DFT results

Within r2SCAN, rhombohedral MgCaLi2Cl6 (R3) is found to have a V/N of 21.6 Å³/atom.
Tl3Al7S12 (P21) was studied in r2SCAN, where its V/N equals 24.8 Å³/atom.
Within r2SCAN+rVV10, rhombohedral Gd6BCl12 (R-3) is found to have a V/N of 27.0 Å³/atom.
Within r2SCAN, T2-Nb5SiB2 is found to have a V/N of 14.2 Å³/atom.
CaScSi2 (Amm2) was studied in r2SCAN, where its V/N equals 20.7 Å³/atom.
Measurements on KCl (Fm-3m) find a volume of 31.15 Å³/atom (diffraction). Within r2SCAN+rVV10, B2 KCl is found to have a V/N of 26.0 Å³/atom.
In experiments on Mn2Hf (P63/mmc), the volume is 14.79 Å³/atom (diffraction). rhombohedral Mn2Hf (R-3m) was studied in r2SCAN, where its V/N equals 15.6 Å³/atom.
Within r2SCAN, orthorhombic PtRhMg (Imma) is found to have a V/N of 16.5 Å³/atom.